DFT results

crystal, space group, system, method, remark, energy of formation [eV per atom], measured
InNaTe2, I4/mcm, -, r²SCAN+D4, -, -0.73, -
hexagonal niobium diboride, -, -, vdW-DF2, -, -0.52, "formation enthalpy = -255.9 kJ/mol, or -0.8841 eV/atom (298 K, fluorine bomb calorimetry)"
MgSe4SnSr, Fdd2, -, GGA-PBE, -, -1.10, -
orthorhombic platinum silicide, -, on the r2SCAN structure, RPA, -, -0.62, formation enthalpy = -120 kJ/mol (298.15 K)
delafossite copper indium oxide, -, -, rev-vdW-DF2, -, -1.24, -
chalcopyrite copper iron sulfide, -, -, rVV10, -, -0.41, "formation enthalpy = -190.4 kJ/mol, or -0.4933 eV/atom (tetragonal, 298 K)"
HfMo2, Fd-3m, -, vdW-DF2, -, -0.15, "formation enthalpy = -19.2 kJ/mol (powder, high-temperature direct synthesis calorimetry)"
NaP2S6Yb, P-1, -, GGA-PBE, -, -0.80, -
Co3V, P6_3/mmc, -, optB86b-vdW, -, -0.21, -
tetraberyllium boride (Be4B), P4/nmm, -, SCAN, -, -0.01, formation enthalpy = -18.8 kcal/mol (298 K)
K2CrO4, Pnma, -, RPBE, it relaxed far from the starting structure, -1.96, formation enthalpy = -1403.7 kJ/mol (298 K)
gamma-Si3N4, Fd-3m, -, optB86b-vdW, -, -1.12, "formation enthalpy = -776 kJ/mol (powder, oxide melt drop solution calorimetry)"
La5Si3, I4/mcm, -, GGA-PBE, -, -0.60, -
S4Sc2Zn, Fd-3m, -, r²SCANh, -, -1.90, -
CsLu7S11, Cmce, -, DFT-LDA, -, -2.07, -
Lu5Si3, P63/mcm, -, vdW-DF3-opt2, -, -0.71, -
Fe2P-type Pt2Ge, P-62m, -, "MACE-MPA-0 (a learned potential that was trained on PBE), at its own relaxed structure and not DFT's", -, -0.35, -
1T-TiS2, P-3m1, -, MS2, -, -1.43, "formation enthalpy = -426.9 kJ/mol (powder, combustion calorimetry)"
chromium monosilicide (CrSi), P2_13, -, AM05, -, -0.41, formation enthalpy = -15 kcal/mol (298 K)
defect pyrochlore silver antimonate, -, -, r²SCAN+D3, -, -1.17, -
Al20LaV2, Fd-3m, -, r²SCAN+rVV10, -, -0.22, -
Heusler Ru2SiTi, -, -, r²SCAN+D4, -, -0.99, -
Cd2Sb2Sr, P-3m1, -, PBE0, -, -0.65, -
stannite copper cobalt tin sulfide, -, -, HSEsol, -, -0.57, -
rock-salt YSb, Fm-3m, -, DFT-LDA, -, -1.25, "formation enthalpy = -50 kcal/mol, or -1.08 eV/atom (NaCl type)"
RbAuI3, C2/m, -, B3LYP, it relaxed far from the starting structure, -0.82, -
NaO6ScSe2, Pnma, -, r²SCAN0, -, -1.88, -
A15 Nb3Pb, Pm-3n, -, OFR2, -, 0.05, formation enthalpy = -41.6 kJ/mol (high-temperature direct synthesis calorimetry)
Cr3Si-type triniobium aluminide, -, -, PBE0, -, -0.26, "formation enthalpy = -77 kJ/mol (powder, 298 K, Knudsen effusion vapour pressure)"
IrSnZr, P-62c, -, LAK, -, -0.78, -
Cu2NiSn, Fm-3m, -, optB86b-vdW, -, 0.04, "Cu2NiSn (alloy, Fm-3m): formation enthalpy = -56.39 kJ/mol (298 K, tin solution drop calorimetry)"
CeRu4Sb12, Im-3, -, r²SCAN+rVV10, -, -0.40, -